GGA-PBE gives Li2VTe2 (P-4m2) (on the lattice of Li2VSe2) a mean nearest-neighbor separation of 2.583 angstrom and a mean bond length between the Te site and its 6 nearest neighbours of 2.612 angstrom.

GGA-PBE predicts that SnCdTeSe (P1) (at the lattice parameters of SnGeTeSe) has a D(E) averaged from about 0.2 eV below to about 0.2 eV above E_F of 0.215 states/eV per atom.

GW (G0W0@PBE) gives HfZrO4 (P4/mmm) a calculated band gap of 4.76 eV.

r²SCAN predicts that monoclinic barium bismuthate (C2/m) (-2.4% (010) biaxial strain) has a lattice parameter a of 10.39 angstrom, a length of lattice vector b of 6.278 angstrom, a c-axis length of 6.065 angstrom, a calculated density of 8.111 g/cm³, a mean nearest-neighbor separation of 2.229 angstrom and a distance from oxygen to the closest atom in its first coordination shell of 2.093 angstrom. Measurements on BaBiO3 (monoclinic distorted perovskite, C2/m) find a = 6.182, b = 6.136, c = 8.663 Å (ceramic, 300 K, X-ray powder diffraction, on the paper's own axes). Measurements on unstrained BaBiO3 (orthorhombic) find a density of 7.88 g/cm³.